{"formula": "SiO2", "sg": "P6_222, No. 180", "case": "(10-10) biaxial strain, ε = +1%", "xc": "r²SCAN", "calculated minimum direct band gap [eV]": 6.408, "experiment": "unstrained SiO2 (P42/mnm): optical gap 8.75 eV (single crystal, 290 K, optical absorption threshold)"}
{"formula": "cuprite (Cu2O)", "case": "+3% uniaxial deformation along [111]", "xc": "PBE0", "calculated minimum direct band gap [eV]": 2.565, "experiment": "unstrained Cu2O (cuprite, Pn-3m): band gap 2.2 eV"}
{"formula": "BaCa2Sb2", "sg": "P-3m1, No. 164", "case": "lattice fixed to that of BaCa2Bi2", "xc": "RPBE", "calculated minimum direct band gap [eV]": 1.578}
{"formula": "MoSe2", "case": "sheet", "xc": "LDA", "calculated minimum direct band gap [eV]": 1.433}
{"formula": "MoWS2Te2", "case": "freestanding sheet", "xc": "PBEsol", "calculated minimum direct band gap [eV]": 1.521}
{"formula": "GeSi5C6", "sg": "P3m1, No. 156", "case": "pressurized to 2 GPa", "xc": "HSE06@PBE", "calculated minimum direct band gap [eV]": 4.160}
{"formula": "LaLuO3", "sg": "P3m1", "case": "at 8 GPa", "xc": "SCAN", "calculated minimum direct band gap [eV]": 4.843, "experiment": "LaLuO3 (perovskite, Pnma) at ambient pressure: optical gap 5.6 eV"}
{"formula": "ordered Cd0.75Zn0.25S", "sg": "Cm, No. 8", "case": "-2.4% uniaxial deformation along [100]", "xc": "PBE+D3(BJ)", "calculated minimum direct band gap [eV]": 1.297}
{"formula": "SnGeSi2O8", "sg": "Cmm2, No. 35", "case": "+1.2% uniaxial deformation along [100]", "xc": "HSE06@PBE", "calculated minimum direct band gap [eV]": 4.296}
{"formula": "ordered W0.75Mo0.25S2", "sg": "P-6m2, No. 187", "xc": "HSE06@PBE", "calculated minimum direct band gap [eV]": 2.053, "experiment": "W0.75Mo0.25S2 (alloy, P63/mmc): band gap 2.27 eV (1 layer, 300 K, scanning tunnelling spectroscopy)"}
{"formula": "MgTe", "sg": "Fm-3m", "xc": "HSE06@PBE", "calculated minimum direct band gap [eV]": 3.109, "experiment": "MgTe (F-43m): band gap 3.6 eV"}
{"formula": "ordered Mg0.5Zn0.5O", "sg": "R3m, No. 160", "case": "+2.4% (0001) biaxial strain, out-of-plane dimension fixed", "xc": "PBE", "calculated minimum direct band gap [eV]": 1.616, "experiment": "Mg0.5Zn0.5O (alloy, P63mc): band gap 4.5 eV (film)"}
{"formula": "AgCu3O2", "sg": "Cmce", "xc": "PBE0", "calculated minimum direct band gap [eV]": 2.607}
{"formula": "zeta-Nb2O5", "case": "+1.6% uniaxial deformation along [010]", "xc": "HSE06+D3(BJ)", "calculated minimum direct band gap [eV]": 4.195, "experiment": "unstrained Nb2O5 (orthorhombic T-phase, Pbam): band gap 3.42 eV (powder, UV-vis spectroscopy)"}
{"formula": "PbMgSSe", "sg": "P-6m2, No. 187", "xc": "PBE", "calculated minimum direct band gap [eV]": 1.634}
{"formula": "Ba2SrTi3O9", "sg": "P4mm, No. 99", "xc": "HSEsol", "calculated minimum direct band gap [eV]": 3.803}
{"formula": "YScGaN3", "sg": "Cm", "xc": "SCAN", "calculated minimum direct band gap [eV]": 1.339}
{"formula": "CsPbSnI5", "sg": "Fmmm", "case": "+1% uniaxial strain along [010]", "xc": "PBEsol", "calculated minimum direct band gap [eV]": 1.704}
{"formula": "alpha-SnO", "sg": "P4/nmm", "case": "+0.8% biaxial strain in the (100) plane", "xc": "LDA", "remark": "doubtful: the gap is so narrow that the bands may be crossed or inverted", "calculated minimum direct band gap [eV]": 1.884, "experiment": "unstrained SnO (P4/nmm): smallest direct gap 2.27 eV"}
{"formula": "MgZn2O3", "sg": "P3m1, No. 156", "case": "+3% (10-10) biaxial strain, out-of-plane dimension fixed", "xc": "HSE06@PBE", "calculated minimum direct band gap [eV]": 2.772, "experiment": "MgZn2O3 (alloy, P63mc): band gap 3.99 eV (film, optical transmission)"}
{"formula": "CuPt-ordered GaP0.5As0.5", "sg": "R3m, No. 160", "case": "uniaxial ε_[11-20] = +1.5%, ε_⊥ = 0", "xc": "HSE06@PBE", "calculated minimum direct band gap [eV]": 1.347, "experiment": "GaP0.5As0.5 (alloy, F-43m): smallest direct gap 2.04 eV (polycrystal, 1e+17 carriers per cm³, 300 K, electroreflectance)"}
{"formula": "MgCdZn2O4", "sg": "P3m1, No. 156", "case": "+2.25% (11-20) biaxial strain, out-of-plane dimension fixed", "xc": "WC", "calculated minimum direct band gap [eV]": 0.425}
{"formula": "MgAl2SiO6", "sg": "P-3m1, No. 164", "case": "+3% (0001) biaxial strain, out-of-plane dimension fixed", "xc": "r2SCAN0", "calculated minimum direct band gap [eV]": 3.404}
{"formula": "ordered MoSe1.5Te0.5", "sg": "P3m1, No. 156", "case": "uniaxial ε_[11-20] = +1%, ε_⊥ = 0", "xc": "LDA", "calculated minimum direct band gap [eV]": 1.061, "experiment": "MoSe1.5Te0.5 (alloy, P63/mmc): optical gap 1.42 eV (1 layer, photoluminescence peak)"}
{"formula": "Zn2Al2S5", "sg": "P-3m1, No. 164", "xc": "LDA", "calculated minimum direct band gap [eV]": 0.657}
{"formula": "ordered Ga0.75In0.25N", "sg": "C2/m, No. 12", "xc": "PBEsol", "calculated minimum direct band gap [eV]": 0.944, "experiment": "Ga0.75In0.25N (alloy, wurtzite, P63mc): band gap 2.71 eV (film, spectroscopic ellipsometry)"}
{"formula": "ordered WSe0.25S1.75", "sg": "Cm, No. 8", "xc": "PBE0@PBE", "calculated minimum direct band gap [eV]": 2.647}
{"formula": "Cs2TaNbO6", "sg": "Pmm2, No. 25", "case": "(001) biaxial strain, ε = -3.6%", "xc": "HSE06@PBE", "calculated minimum direct band gap [eV]": 4.047}
{"formula": "K2TaNbO6", "sg": "P-31c", "xc": "PW91", "calculated minimum direct band gap [eV]": 3.715}
{"formula": "ordered Sn0.25Si0.75", "sg": "R3m, No. 160", "case": "+1.5% uniaxial deformation along [0001]", "xc": "SCAN", "calculated minimum direct band gap [eV]": 0.716}
{"formula": "wurtzite BN", "case": "(0001) biaxial strain, ε = +2%", "xc": "GW (G0W0@PBE)", "calculated minimum direct band gap [eV]": 9.834, "experiment": "BN (hexagonal (layered), P63/mmc): smallest direct gap 6.42 eV (film, 300 K, photocurrent excitation spectroscopy)"}
{"formula": "TiGeSiO6", "sg": "P2, No. 3", "case": "-2% uniaxial deformation along [010]", "xc": "HSE06", "calculated minimum direct band gap [eV]": 6.133}